Compound	Space group	System	Functional	Remark	Result	measured
intermetallic Ag2CuAl2	Immm	+0.5% (001) biaxial strain	PBE	-	atomic volume 16.0 Å3/atom	-
Zn3InAlO6	R3m	-	PBEsol	-	calculated minimum direct energy gap 1.315 eV	-
ordered Mg0.5Zn0.5S0.5Se0.25Te0.25	P1	-2% (001) biaxial strain	PBE	-	atomic volume 24.3 Å3/atom	-
ordered Sc0.625Al0.375N	R-3m	under uniaxial strain of -4.5% in the [1-100] direction	r2SCAN	-	elastic strain energy 28.86 meV per atom; uniaxial stress σ (positive in tension) -20.31 GPa	-
PbZrO3	Amm2	+0.8% biaxial strain in the (001) plane	HSE06@PBE	-	calculated energy gap 3.66 eV	-
CeNO4	Cmcm	under uniaxial strain of +1.5% in the [100] direction	MACE-MPA-0 (machine-learned potential)	-	atomic volume 17.4 Å3/atom	-
lithium bismuth chloride LiBiCl6	R-3	-	PET-OMat-S (machine-learned potential)	without LO-TO splitting	highest-frequency Γ mode without LO–TO splitting 257 cm-1	-
hafnium ruthenium nitride HfRu2N3	P-3m1	-	LDA	-	average DOS within approximately ±0.2 eV of the Fermi level 0.616 states/eV per atom	-
cubic STO	-	-	r2SCAN	-	K0 189 GPa	bulk modulus 183 GPa (cubic, polycrystal, 293 K)
copper antimony diselenide	R3m	pressurized to 1 GPa	PBE	doubtful	lattice parameter c 21.43 Å	-
ordered Zr0.5Ti0.5Si	Pmmm	-	PBE	-	average DOS within approximately ±0.2 eV of the Fermi level 0.520 states/eV per atom; average Fermi velocity 4.416 10⁵ m/s	-
C2Si3	C2/m	-	TPSS	-	average DOS within approximately ±0.2 eV of the Fermi level 0.122 states/eV per atom	-
titanium molybdenum sulfide TiMoS4	P-6m2	-	GFN1-xTB (tight binding)	doubtful: it relaxed to a cell whose proportions differ from the given one's by over 8%	frequency of the lowest Γ-point optical mode (negative values denote imaginary frequencies) 17.47 cm-1	-
intermetallic Ru2Co2Ni	R3m	in the Fe2Co2Ni lattice	PBEsol	-	average nearest-neighbor distance 2.416 Å; Ru-site bond length averaged over the 12 nearest neighbours 2.515 Å	-
barium sodium phosphide BaNaP6	Cm	-	LDA	-	average DOS within approximately ±0.2 eV of the Fermi level 0.192 states/eV per atom	-
AlGaAs2	P-4m2	on the lattice of AlGaP2	PBE	-	frequency of the lowest Γ-point optical mode (negative values denote imaginary frequencies) 62.66 cm-1	-
intermetallic LuCr5Al7	Imm2	-	PBE	-	net spin moment 0.00 μB/atom	-
Hf3N8Si3	Imm2	-	PET-OMat-S+D3(BJ) (machine-learned potential)	without LO-TO splitting	highest-frequency Γ mode without LO–TO splitting 884 cm-1	-
zinc gallium sulfide Zn2Ga2S5	P-3m1	-	PBE+D3(BJ)	-	atomic volume 17.4 Å3/atom	-
Co2NiO8P2	P21/c	-	PBE+U	-	unit cell dimension a 5.993 Å; b 4.771 Å; lattice parameter c 10.32 Å; ∠(a, c) of the conventional cell 90.70 degrees	-
10H-zinc sulphide	-	(10-10) in-plane biaxial strain of +1.6%, no out-of-plane cell relaxation	PET-MAD-S 1.6 (machine-learned potential)	-	elastic strain energy 5.356 meV per atom; half-trace of the in-plane stress tensor (compression negative) 2.637 GPa	-
zinc hafnium phosphide ZnHfP2	R3m	pressurized to 4 GPa	PBEsol	-	atomic volume 20.9 Å3/atom	-
lead tin sulfide PbSnS2	Cm	-	GW (G0W0@PBEsol)	doubtful: the step to a band edge, which was taken from another method's bands, may not hold here	calculated energy gap 0.20 eV	PbSnS2 (Pnma): optical gap 1.05 eV
intermetallic VW3	Cmmm	-1% (001) biaxial strain	PBE	-	calculated energy gap 0.00 eV	-
Fe7Pt8Ni	Cmmm	-3% biaxial strain in the (001) plane	EAM (force field)	-	atomic volume 12.5 Å3/atom	-
ordered In0.5Ga0.5P0.75Sb0.25	Cmm2	Ima2 ordered phase	PBE	doubtful: it includes the strain energy of another functional's geometry	relative energy E_rel (reference: Amm2 ordering) -2.409 meV per atom	-
O6SSn3	Cmcm	pressurized to 2 GPa	PBE	doubtful	me* 1.20 m0	-
Ga3ScO6	Cm	-	rSCAN	doubtful: the step to a band edge, which was taken from another method's bands, may not hold here	calculated energy gap 3.41 eV	-
ZnCdTe2	P-4m2	+1.2% biaxial strain in the (001) plane	r2SCAN	-	elastic strain energy 1.406 meV per atom; half-trace of the in-plane stress tensor (compression negative) 0.626 GPa	-
ordered MgS0.5Se0.5	P-4m2	under uniaxial strain of -1.6% in the [001] direction	LDA	-	elastic strain energy 0.468 meV per atom; uniaxial stress σ (positive in tension) -0.372 GPa	-
tin platinum selenide SnPtSe4	C2/m	-1.2% (100) biaxial strain	LDA	doubtful	average DOS within approximately ±0.2 eV of the Fermi level 0.111 states/eV per atom	-
B2 MgPd	-	-	PET-MAD-S 1.6 (machine-learned potential)	-	atomic volume 15.7 Å3/atom	volume 15.78 Å³/atom (diffraction)